DFT results

GeSi5 [I-4m2], -1% biaxial strain in the (110) plane by Tersoff (force field) => mean atomic volume 20.2 Å3/atom
Gd2Ru2RhAl9 [Cmcm] by PBE+U => a 13.03 angstrom, lattice constant b 7.614 angstrom, c-axis length 9.666 angstrom
CoBrCl, two-dimensional (2D) nanosheet, +1.5% biaxial strain in its plane by HSEsol => computed band gap E_g 3.19 eV
rock-salt lead(II) selenide by DFT (PBE) => computed smallest direct gap 0.259 eV [experiment: smallest direct gap 0.29 eV (rocksalt, 300 K)]
Ga7Te10 [R32], +2% biaxial strain in the (0001) plane by PET-MAD-S 1.6 (machine-learned potential) => strain energy per atom 2.753 meV/atom, average in-plane normal stress (+ tensile, − compressive) 0.677 GPa
GST124 [I-4m2] by WC => enthalpy of formation 0.01 eV atom⁻¹ [experiment: GeSb2Te4 (layered tetradymite-like, R-3m): formation enthalpy -79.14 kJ/mol, or -0.1172 eV/atom (298 K, silver-saturated, extrapolated from 455-505 K, EMF of galvanic cells)]
BiFeS3 [R3m] by DFT (PBEsol) (remark: doubtful) => net magnetization 0.54 μB/atom
InGaN2 [P3m1], +1.2% shear strain between [0001] and [1-100] by DFT (PBEsol) => harmonic mean of the directional hole effective masses 0.139 m_e, strain energy per atom 0.362 meV/atom, stress in shear 0.724 GPa
LuBa2Cu3O6 [P4/mmm] by r2SCAN+D4 => mean atomic volume 14.4 Å3/atom [experiment: volume 14.55 Å³/atom (diffraction)]
ScCo6AsP3 [P-6m2] by DFT (PBE) => DOS within ~0.4 eV of E_F 0.695 states/eV per atom
Sc2Pt3Si2 [Pbam], +2.25% biaxial strain in the (010) plane, other dimensions held by DFT (PBE) => computed band gap E_g 0.00 eV
CuAlNBr [R3m] by PET-OMat-S (machine-learned potential) (remark: without LO-TO splitting) => maximum zone-center phonon frequency (no LO-TO splitting) 765 cm^-1
Pb2BiTaO6 [Amm2], -0.75% biaxial strain in the (001) plane by DFT (PBE) (remark: doubtful) => harmonic mean of the directional hole effective masses 0.592 m_e
ordered W0.25Mo0.75S2 [Imm2] by PBE+D3(BJ) => mean atomic volume 17.3 Å3/atom
TiNi4Al [F-43m], -2.4% biaxial strain in the (001) plane, other dimensions held by DFT (PBEsol) => computed band gap E_g 0.00 eV
Cd2HgF6 [P-3m1] by DFT-LDA => compression modulus 132 GPa
pyrite-type titania [Pa-3], at 8 GPa by DFT (PBE) => m_e* 0.78 m_e [experiment: TiO2 (anatase, I41/amd) at ambient pressure: electron mass 1 m_e (smallest effective mass, slightly oxygen-deficient)]
RuMoSi4 [Cmme] by MACE-MPA-0 (machine-learned potential) => lowest Γ-point phonon frequency excluding acoustic modes (imaginary reported as negative) 68.58 cm^-1
CoNiSi4 [C2/m], +3% biaxial strain in the (001) plane by GFN1-xTB (tight binding) => strain energy per atom 8.843 meV/atom, average in-plane normal stress (+ tensile, − compressive) 3.232 GPa
BaFe2P2 [I4/mmm] by DFT (PBEsol) => a 3.774 angstrom, c-axis length 12.07 angstrom, density 6.007 g/cm³, mean nearest-neighbour (NN) spacing 2.402 angstrom [experiment: a = 3.844 Å (single crystal, single-crystal X-ray diffraction)]
MnAl3O6 [R3] by r2SCAN meta-GGA (remark: doubtful: it includes the strain energy of another functional's geometry) => enthalpy of formation -2.98 eV atom⁻¹
Ga2NAs [P3m1] by optB88-vdW => DOS within ~0.2 eV of E_F 0.147 states/eV per atom
germanium monosulfide, two-dimensional (2D) nanosheet by DFT (PBE) => in-plane ⟨Y_2D⟩ 18.09 N/m
ordered ZnS0.25Se0.75 [Cc] by PBE+D3 => mean atomic volume 22.0 Å3/atom
Zr3Mn8Si [P3m1] by DFT (PBEsol) => a 4.777 angstrom, c-axis length 7.930 angstrom, density 7.855 g/cm³, mean nearest-neighbour (NN) spacing 2.474 angstrom, shortest Zr–neighbor distance in the first coordination shell 2.731 angstrom, longest center-to-vertex distance in the Zr coordination polyhedron 3.009 angstrom
Cu2InAlO4 [P-6m2], +2% uniaxial strain along [0001] by DFT (PBEsol) => mean atomic volume 11.8 Å3/atom
PtSn4-type IrSn4, +1.5% biaxial strain in the (001) plane, other dimensions held by revPBE => DOS within ~0.2 eV of E_F 0.389 states/eV per atom
KScZr2O6 [P4/mmm] by r2SCAN meta-GGA => mean atomic volume 13.5 Å3/atom
Y3TlZnP4 [P-43m] by r2SCAN meta-GGA => m_e* 0.64 m_e
V3Fe [Fm-3m], on the lattice of V3Mo by DFT (PBEsol) => net magnetization 0.00 μB/atom
ordered InP0.8Sb0.2 [R3m], +2% biaxial strain in the (11-20) plane by PET-OMat-S (machine-learned potential) => mean atomic volume 29.0 Å3/atom
CdMg2ZnO4 [Pm], +2.25% shear strain between [010] and [001] by DFT (PBEsol) => mean nearest-neighbour (NN) spacing 1.989 angstrom, shortest O–neighbor distance in the first coordination shell 1.929 angstrom, longest center-to-vertex distance in the O coordination polyhedron 2.213 angstrom